First-principles data

With r2SCAN meta-GGA, we obtain for substitutional aluminum on the cadmium site (site 1 of 2) in rhombohedral CdSbO<sub>3</sub> (R3) (1 in 8) a theoretical width of the largest electronic gap close to E<sub>F</sub> of 1.621 eV and a theoretical energy gap between occupied and unoccupied states of 0.000 eV.
With SCAN+rVV10, we obtain for Ac2FeN3 (Immm) a theoretical width of the largest electronic gap close to E<sub>F</sub> of 0.374 eV and a theoretical energy gap between occupied and unoccupied states of 0.374 eV.
Calculations on substitutional manganese on the chromium site in monoclinic Cr<sub>2</sub>Ag<sub>2</sub>SbS<sub>6</sub> (C2/m) (1 in 6) with HSE06 hybrid DFT yield a theoretical width of the largest electronic gap close to E<sub>F</sub> of 0.344 eV, a theoretical energy gap between occupied and unoccupied states of 0.344 eV, a net spin magnetisation per cell of 16 μ_B and a largest on-site spin moment of 3.904 μ_B.
With HSE06 hybrid DFT, we obtain for substitutional tungsten on the molybdenum site (site 2 of 2) in rhombohedral Y<sub>3</sub>MoO<sub>6</sub> (R-3) (1 in 4) a theoretical width of the largest electronic gap close to E<sub>F</sub> of 2.541 eV, a theoretical energy gap between occupied and unoccupied states of 2.541 eV and a largest on-site spin moment of 2.008 μ_B.
Calculations on FeSeO4 (Pmn21) with evGW0@r2SCAN (remark: not the ground state; doubtful) yield a theoretical width of the largest electronic gap close to E<sub>F</sub> of 2.042 eV.
Calculations on P substituting for As in CaMn2As2 (P-3m1) (1 in 12) with HSE06 hybrid DFT yield a theoretical width of the largest electronic gap close to E<sub>F</sub> of 1.087 eV, a theoretical energy gap between occupied and unoccupied states of 1.087 eV, a net spin magnetisation per cell of 0.000 μ_B and a largest on-site spin moment of 4.443 μ_B.
With evGW@r2SCAN, we obtain for rhombohedral ZnSiO<sub>3</sub> (R3m) a theoretical width of the largest electronic gap close to E<sub>F</sub> of 5.269 eV and a theoretical energy gap between occupied and unoccupied states of 5.269 eV.
With r2SCAN meta-GGA, we obtain for a neutral arsenic-on-indium antisite defect (site 2 of 3) in triclinic In<sub>3</sub>Ga<sub>3</sub>AlAs<sub>7</sub> (P1) (28-atom cell) a theoretical width of the largest electronic gap close to E<sub>F</sub> of 0.201 eV and a theoretical energy gap between occupied and unoccupied states of 0.201 eV.
Calculations on monoclinic Ga<sub>3</sub>Al<sub>3</sub>P<sub>2</sub>As<sub>4</sub> (Pm) with HSE06 hybrid DFT yield a theoretical width of the largest electronic gap close to E<sub>F</sub> of 1.930 eV and a theoretical energy gap between occupied and unoccupied states of 1.930 eV.
Calculations on substitutional sulfur on the oxygen site in delafossite AgAlO<sub>2</sub> (R-3m) (1 in 26) with PBE0 (remark: doubtful: the cell isn't fully relaxed) yield a theoretical width of the largest electronic gap close to E<sub>F</sub> of 3.429 eV and a theoretical energy gap between occupied and unoccupied states of 3.429 eV. As measured, undoped AgAlO2 (3-layer polytype, R-3m) has a band gap of 3.2 eV (powder, diffuse reflectance).
With GW (G0W0@r2SCAN), we obtain for substitutional cadmium on the zinc site in monoclinic Zn<sub>2</sub>Si<sub>3</sub>O<sub>8</sub> (C2/m) (1 in 6) a theoretical width of the largest electronic gap close to E<sub>F</sub> of 5.578 eV and a theoretical energy gap between occupied and unoccupied states of 5.578 eV.
With HISS, we obtain for substitutional tantalum on the vanadium site in orthorhombic Ca<sub>2</sub>VN<sub>3</sub> (Cmc2<sub>1</sub>) (1 in 6) a theoretical width of the largest electronic gap close to E<sub>F</sub> of 3.613 eV and a theoretical energy gap between occupied and unoccupied states of 3.613 eV.
With HSE06+D3(BJ), we obtain for substitutional hafnium on the lanthanum site in trigonal La<sub>2</sub>SiBr<sub>2</sub> (P-3m1) (1 in 18) a theoretical width of the largest electronic gap close to E<sub>F</sub> of 0.534 eV and a theoretical energy gap between occupied and unoccupied states of 0.000 eV.
Calculations on a neutral gallium monovacancy (site 3 of 3) in orthorhombic Ga<sub>3</sub>AlP<sub>3</sub>As (Pmm2) (32-atom cell) with HSE06 hybrid DFT (remark: doubtful: the moment doesn't fit the electron count, so bands are partly filled on this k-mesh) yield a theoretical width of the largest electronic gap close to E<sub>F</sub> of 1.188 eV, a theoretical energy gap between occupied and unoccupied states of 0.000 eV, a net spin magnetisation per cell of 2 μ_B and a largest on-site spin moment of 0.423 μ_B.
Calculations on a neutral tellurium interstitial in trigonal Cd<sub>2</sub>Zn<sub>4</sub>SeTe<sub>5</sub> (P3m1) (36-atom cell) with MS-B86bl yield a theoretical width of the largest electronic gap close to E<sub>F</sub> of 0.538 eV and a theoretical energy gap between occupied and unoccupied states of 0.538 eV.
With Hartree-Fock, we obtain for substitutional cadmium on the mercury site in monoclinic Mg<sub>2</sub>HgSe<sub>3</sub> (Cc) (1 in 6) a theoretical width of the largest electronic gap close to E<sub>F</sub> of 7.970 eV and a theoretical energy gap between occupied and unoccupied states of 7.970 eV.
Calculations on Cl substituting for O in LiNO3 (C2/c) (1 in 18) with r2SCAN meta-GGA yield a theoretical width of the largest electronic gap close to E<sub>F</sub> of 1.517 eV and a theoretical energy gap between occupied and unoccupied states of 1.517 eV.
With HSE06 hybrid DFT, we obtain for Pt substituting for Ti in ramsdellite TiO2 (Pnma) (1 in 8) a theoretical width of the largest electronic gap close to E<sub>F</sub> of 3.534 eV and a theoretical energy gap between occupied and unoccupied states of 3.534 eV. When undoped TiO2 (anatase, I41/amd) is measured, the band gap is 3.18 eV.
Calculations on tetragonal Sr<sub>3</sub>AsClBr<sub>2</sub> (P4/mmm) with HSE06 hybrid DFT yield a theoretical width of the largest electronic gap close to E<sub>F</sub> of 2.311 eV and a theoretical energy gap between occupied and unoccupied states of 2.311 eV.
Calculations on RbKNaSb (F-43m) with r2SCAN0 yield a theoretical width of the largest electronic gap close to E<sub>F</sub> of 2.348 eV and a theoretical energy gap between occupied and unoccupied states of 2.348 eV.
With HSEsol, we obtain for trigonal Cd<sub>5</sub>ZnSTe<sub>5</sub> (P3m1) a theoretical width of the largest electronic gap close to E<sub>F</sub> of 1.127 eV and a theoretical energy gap between occupied and unoccupied states of 1.127 eV.
Calculations on substitutional aluminum on the molybdenum site in a sheet of MoTe<sub>2</sub> (6.25% Al) with HSE06 hybrid DFT yield a theoretical width of the largest electronic gap close to E<sub>F</sub> of 0.913 eV, a theoretical energy gap between occupied and unoccupied states of 0.913 eV, a net spin magnetisation per cell of 3 μ_B and a largest on-site spin moment of 0.519 μ_B.
With DFT-LDA, we obtain for a neutral oxygen monovacancy (site 8 of 8) in monoclinic MgZn<sub>7</sub>O<sub>8</sub> (Cm) (32-atom cell) a theoretical width of the largest electronic gap close to E<sub>F</sub> of 1.495 eV and a theoretical energy gap between occupied and unoccupied states of 1.495 eV.
Calculations on a neutral Na vacancy (site 1 of 2) in Na2PbMnCl6 (R3) (30-atom cell) with DD-RSH-CAM yield a theoretical width of the largest electronic gap close to E<sub>F</sub> of 3.293 eV, a theoretical energy gap between occupied and unoccupied states of 2.408 eV, a net spin magnetisation per cell of 14 μ_B and a largest on-site spin moment of 4.690 μ_B.
Calculations on a neutral tellurium monovacancy (site 4 of 7) in monoclinic Ge<sub>2</sub>Sb<sub>4</sub>STe<sub>7</sub> (Cm) (42-atom cell) with r2SCANh (remark: doubtful) yield a theoretical width of the largest electronic gap close to E<sub>F</sub> of 0.288 eV and a theoretical energy gap between occupied and unoccupied states of 0.288 eV.
With HSE06 hybrid DFT, we obtain for MgSc6HfN8 (C2/m) a theoretical width of the largest electronic gap close to E<sub>F</sub> of 1.217 eV and a theoretical energy gap between occupied and unoccupied states of 1.217 eV.
With RS-DDH, we obtain for W2SSeTe2 (P3m1) a theoretical width of the largest electronic gap close to E<sub>F</sub> of 0.851 eV and a theoretical energy gap between occupied and unoccupied states of 0.851 eV.
With r2SCAN meta-GGA, we obtain for a neutral lead monovacancy (next to 3 S and 3 Te) in triclinic Pb<sub>3</sub>S<sub>2</sub>Te (P-1) (24-atom cell) a theoretical width of the largest electronic gap close to E<sub>F</sub> of 1.090 eV and a theoretical energy gap between occupied and unoccupied states of 0.000 eV.
With DFT-LDA, we obtain for substitutional chlorine on the sulfur site (site 1 of 2) in orthorhombic AsS (P2<sub>1</sub>2<sub>1</sub>2<sub>1</sub>) (1 in 16) a theoretical width of the largest electronic gap close to E<sub>F</sub> of 0.528 eV and a theoretical energy gap between occupied and unoccupied states of 0.000 eV. In the lab, undoped AsS (realgar, P21/c) shows a band gap of 2.5 eV.
Calculations on substitutional manganese on the ruthenium site in TiSi2-type RuAl<sub>2</sub> (12.5% Mn) with HSE06 hybrid DFT yield a theoretical width of the largest electronic gap close to E<sub>F</sub> of 0.218 eV, a theoretical energy gap between occupied and unoccupied states of 0.218 eV, a net spin magnetisation per cell of 1 μ_B and a largest on-site spin moment of 2.995 μ_B. In the lab, undoped RuAl2 (Fddd) shows a band gap of 0.3 eV (polycrystal, 95% dense, Arrhenius fit of resistivity above 500 K).
Calculations on a neutral calcium monovacancy in orthorhombic Ca<sub>2</sub>SnS<sub>4</sub> (Pbam) (28-atom cell) with r2SCAN+D3(BJ) yield a theoretical width of the largest electronic gap close to E<sub>F</sub> of 0.939 eV and a theoretical energy gap between occupied and unoccupied states of 0.000 eV. In experiments on undoped Ca2SnS4 (orthorhombic), the band gap is 2.32 eV.
With HSE06 hybrid DFT, we obtain for substitutional indium on the aluminum site in monoclinic Ga<sub>3</sub>AlSb<sub>4</sub> (Pm) (1 in 4) a theoretical width of the largest electronic gap close to E<sub>F</sub> of 0.673 eV and a theoretical energy gap between occupied and unoccupied states of 0.673 eV.